* barium zinc fluoride (R-3m, rhombohedral), under an applied pressure of 15 GPa: PBEsol volume 12.1 Å³/atom; vs expt.: BaZnF4 (Cmc21) at ambient pressure: volume 14.85 Å³/atom (295 K, diffraction)
* niobium vanadium silicide NbVSi2 (Pmmm, orthorhombic): PBEsol (remark: doubtful: it includes the strain energy of another functional's geometry) formation energy -0.36 eV/atom
* ordered W0.25Mo0.75O3 (Pm, monoclinic): rVV10 calculated smallest direct gap 2.326 eV
* ordered TaS0.5Se1.5 (Cm, monoclinic): PBE+D3(BJ) (remark: doubtful: the average over energy may be far from the value at the Fermi level itself, and can even change the other way) density of states within about 0.4 eV of the Fermi level 0.616 states/eV per atom